{"compound": "BaCaCu", "space_group": "P4/nmm", "system": "at the lattice parameters of BaCaZn", "method": "HSE06", "calculated band gap [eV]": 0.0}
{"compound": "CaAg₃Ge", "space_group": "P4mm", "method": "HSE06", "calculated band gap [eV]": 0.0}
{"compound": "SrCaPd2Zn", "space_group": "Imm2", "method": "r2SCAN+rVV10", "calculated band gap [eV]": 0.0}
{"compound": "Be2MgHgSe4", "space_group": "I-4", "system": "on the lattice of Be2CdHgSe4", "method": "HSE06", "calculated band gap [eV]": 2.5}
{"compound": "Cs₃As", "space_group": "Fm-3m", "method": "WC", "calculated band gap [eV]": 0.8}
{"compound": "Au5Ag", "space_group": "P4/mmm", "method": "HSE06", "calculated band gap [eV]": 0.0}
{"compound": "HgZn3S2Se2", "space_group": "P3m1", "method": "HSE06", "calculated band gap [eV]": 1.8}
{"compound": "Sc3AlN", "space_group": "P63/mmc", "method": "HSE06", "calculated band gap [eV]": 0.0}
{"compound": "Ba₂CdB₂O₆", "space_group": "C2/m", "method": "SCAN", "calculated band gap [eV]": 3.8}
{"compound": "Ba₂Mg₂SeS₃", "space_group": "Pmm2", "method": "HSE06", "calculated band gap [eV]": 3.1}
{"compound": "SrPbTeO₆", "space_group": "P312", "method": "HSE06", "calculated band gap [eV]": 3.4}
{"compound": "AcGaF₆", "space_group": "R-3m", "system": "pressure: 16 GPa", "method": "HSE06", "calculated band gap [eV]": 9.4}
{"compound": "Cd₅ZnTe₂S₂Se₂", "space_group": "Cm", "method": "PBEsol", "calculated band gap [eV]": 0.3}
{"compound": "HfSb₂", "space_group": "P4/nmm", "system": "applied [110]–[001] shear of +2.25%", "method": "HISS+SOC", "calculated band gap [eV]": 0.0}
{"compound": "tetradymite-type Sb₂SeTe₂", "space_group": "R-3m", "system": "applied [1-100]–[0001] shear of +4.5%", "method": "evGW0@r2SCAN", "calculated band gap [eV]": 0.3, "expt.": "unstrained Sb2SeTe2 (R-3m): band gap 0.34 eV (296 K, optical transmission)"}
{"compound": "Mg₄SSe₃", "space_group": "Pmmm", "method": "r2SCAN", "calculated band gap [eV]": 2.5}